According to HSE, Ba3NAs in Pm-3m has a calculated band gap of 0.71 eV.

In the lab, bulk LiZnN (F-43m) shows a band gap of 1.91 eV (at an unstated temperature). According to PBE+D3(BJ), LiZnN (1 1 0) in F$\bar{4}$3m, cubic (5.2 Å film) has a calculated band gap of 0.74 eV.

Experimentally, AlGa2N3 (alloy, P63mc) has a band gap of 4.09 eV (film, photoluminescence peak). At the r²SCAN level, AlGa$_2$N$_3$ (1 0 0) in Imm2, orthorhombic (7.9 Å film) shows a calculated band gap of 2.20 eV.

As measured, BN (P-6m2) has an optical gap of 5.83 eV (film, 1 layer, UV-vis absorption). According to optB88-vdW, a nanosheet of BN in P$\bar{6}$m2, hexagonal (1 layer) has a calculated band gap of 4.77 eV.

At the HSE06@PBE level, orthorhombic LaTaO$_4$ (0 1 0) (7.3 Å film) shows a calculated band gap of 5.23 eV.

At the GGA-PBE level, KLaHf$_2$O$_6$ (1 0 0) in I$\bar{4}$2m, tetragonal (5.7 Å film) shows a calculated band gap of 3.88 eV.

At the GGA-PBE level, IrCoSi$_4$ in P4/mmm, tetragonal shows a calculated band gap of 0.00 eV.

According to GGA-PBEsol, NiCrO$_4$ in Cmcm, orthorhombic has a calculated band gap of 0.00 eV.

When bulk V2O5 (Pmmn) is measured, the band gap is 2.24 eV (single crystal, semiconducting state). At the PBE+D3(BJ) level, a sheet of α-V2O5 in Pmmn (2 layers) shows a calculated band gap of 1.92 eV.

At the AM05 level, HfWCo$_2$Si$_2$ in Pmc2$_1$, orthorhombic shows a calculated band gap of 0.00 eV.

At the GGA-PBEsol level, the (001) surface of W4GaS8 in F-43m (14.7 Å film) shows a calculated band gap of 0.00 eV.

At the r²SCAN level, ordered In$_{0.5}$Ga$_{0.5}$As$_{0.75}$Sb$_{0.25}$ in Pm, monoclinic shows a calculated band gap of 0.00 eV.

According to GGA-PBEsol, cubic SrZrO3 in Pm-3m has a calculated band gap of 3.23 eV.

At the HSE level, Mg3ZnS4 in P-43m shows a calculated band gap of 4.01 eV.

Experimentally, bulk CdSe (sphalerite, F-43m) has a band gap of 1.7 eV (300 K, direct). According to HSE06@PBE, zinc-blende CdSe (1 1 0) (4.3 Å film) has a calculated band gap of 2.69 eV.

Experimentally, PbI2 (P63mc) has an optical gap of 2.58 eV (nanostructure, 3 layers, 3 nm, 4 K, exciton photoluminescence peak wavelength). At the r2SCAN+D3(BJ) level, a nanosheet of 6R-PbI$_2$ in R$\bar{3}$m, rhombohedral (4 layers) shows a calculated band gap of 2.70 eV.